At the DFT-HSE06 level, Nb<sub>Ti</sub> (next to 6 Ge, 4 Si, 2 Ti and 2 W) in Ti<sub>3</sub>WGe<sub>4</sub>Si<sub>4</sub> (space group P2) (1 in 6) shows a substitution energy of 0.29 eV. At the DFT-r2SCAN level, the (010) TaPt<sub>5</sub> surface (space group Cmmm) (5.9 Å film) shows a surface energy of 1.71 J/m2. According to DFT-PBEsol, the (110) NiSe surface (space group P4<sub>2</sub>/mnm) (9.1 Å film) has a work function of 4.76 eV. According to optB88-vdW, the (11-20) Hf<sub>4</sub>C<sub>2</sub>AsS surface (space group P-6m2) (6.7 Å film) has a density of states within about 0.2 eV of the Fermi level of 0.395 states/eV per atom. According to AM05, GeTiO<sub>4</sub> (space group Pmmm) (remark: doubtful: it includes the strain energy of another functional's geometry) has a formation energy of -2.36 eV/atom. At the DFT-r2SCAN level, the (11-20) surface of BaMnP2S8 (space group P-3) (8.7 Å film) (remark: doubtful: the gap is so narrow that the bands may be crossed or inverted) shows a computed band gap of 0.04 eV. At the PBE0 level, Sc<sub>Al</sub> (4-fold site) in Mg<sub>2</sub>InAl<sub>3</sub>O<sub>8</sub> (space group C2/m) (1 in 6) shows a computed widest gap near the Fermi level of 5.961 eV and a computed gap between filled and empty levels of 5.961 eV. According to DFT-r2SCAN, Sr<sub>2</sub>PdNi<sub>3</sub>As<sub>4</sub> (space group P-4m2) has a formation energy of -0.74 eV/atom. According to HSEsol, the (010) Fe<sub>5</sub>Si surface (space group Cmmm) (17.7 Å film) has a magnetic moment of 2.20 μB/atom. At the DFT-PBEsol level, the (10-10) surface of CaTaN2 (space group R-3m) (4.5 Å film) shows a work function of 3.08 eV. Experiment gives TeO2 (P41212) a band gap of 3.58 eV (powder, 295 K, diffuse reflectance). At the DFT (LDA) level, paratellurite (TeO<sub>2</sub>) shows a computed band gap of 2.84 eV. In the lab, USeO5 (P21/m) shows a volume of 15.22 Å³/atom (diffraction). According to r2SCAN+D3(BJ)-ATM, USeO<sub>5</sub> (space group P2<sub>1</sub>/m) has a volume of 15.2 Å³/atom. According to DFT-r2SCAN, In<sub>Pd</sub> (site 1 of 5) in MgPd<sub>14</sub>Sb (space group P4/mmm) (1 in 28) has a density of states within about 0.4 eV of the Fermi level of 0.970 states/eV per atom. According to DFT-r2SCAN, Ge<sub>Bi</sub> in Ga<sub>2</sub>SbBi (space group P-4m2) (1 in 8) has a substitution energy of 0.03 eV. According to rMS-RPBEl, the (010) surface of ZrAuAl2 (space group Cmcm) (15.3 Å film) (remark: doubtful: it includes the strain energy of another functional's geometry) has a surface energy of 1.63 J/m2. At the r2SCAN+D4 level, a (11-20)-oriented surface of AuBa2N (space group R3m, rhombohedral) (7.9 Å thin film) shows an ionization potential of 2.54 eV. According to DFT-r2SCAN, the (11-20) surface of BaLaTe2 (space group R-3m) (7.0 Å film) has a surface energy of 0.64 J/m2. At the r2SCAN-L level, SrNb<sub>6</sub>Sn<sub>6</sub> (space group P6/mmm) shows a density of states within about 0.4 eV of the Fermi level of 0.566 states/eV per atom. According to DFT-r2SCAN, the (001) Au<sub>2</sub>Ag<sub>3</sub> surface (space group C2/m) (13.6 Å film) has a work function of 4.22 eV. According to DFT-r2SCAN, Se<sub>N</sub> in Hf<sub>6</sub>N<sub>2</sub>O (space group P-31m) (1 in 6) (remark: doubtful) has a substitution energy of 3.18 eV. At the DFT-HSE06 level, Pd3CuIn2 (space group P4/mmm) (remark: doubtful: it includes the strain energy of another functional's geometry) shows a formation energy of -0.58 eV/atom. At the DFT-r2SCAN level, V<sub>Ga</sub><sup>0</sup> (site 1 of 3) in Ca<sub>2</sub>Au<sub>3</sub>Ga<sub>4</sub>Al (space group P-4m2) (30-atom cell, from the pure elements) shows a formation energy of 1.05 eV. At the DFT-HSE06 level, the (110) Zr<sub>5</sub>MoRh<sub>4</sub> surface (space group P4/mmm) (9.3 Å film) shows a work function of 3.91 eV. According to DFT-r2SCAN, Ba<sub>3</sub>AsPO<sub>2</sub>Se<sub>6</sub> (space group P3m1) has a volume of 28.7 Å³/atom. At the DFT (LDA) level, a neutral P-on-N antisite (site 5 of 5) in Ga5AlN5P (space group Cm) (36-atom cell, from the pure elements) (remark: doubtful: it includes the strain energy of another functional's geometry) shows a formation energy of 2.43 eV. According to DFT-PBEsol, the (100) MnPdP surface (space group P4/nmm) (5.4 Å film) has a magnetic moment of 0.75 μB/atom. According to r2SCAN+rVV10, the (110) surface of TaNiAl2 (space group P4/mmm) (4.0 Å film) has a density of states within about 0.2 eV of the Fermi level of 0.406 states/eV per atom. According to DFT-PBEsol, Y<sub>3</sub>Sc<sub>3</sub>SiSe<sub>3</sub>S<sub>2</sub> (space group P1) has a formation energy of -1.75 eV/atom. At the r2SCAN+D3(BJ) level, the (10-10) surface of Au7Cu2 (space group P-62m) (13.3 Å film) shows a surface energy of 1.53 J/m2. At the SCAN+rVV10 level, the (010) surface of PbSn2Te3 (space group Immm) (15.9 Å film) shows an ionization potential of 4.32 eV. According to DFT (LDA), the neutral Au vacancy in AuCu2Mg (space group P4/mmm, tetragonal) (32-atom host supercell, chemical potentials taken from the elemental phases) (remark: doubtful: it includes the strain energy of another functional's geometry) has a formation energy of 2.11 eV. At the optB88-vdW level, MgFe<sub>4</sub>Sn<sub>6</sub> (space group I-42m) shows a magnetic moment of 0.60 μB/atom.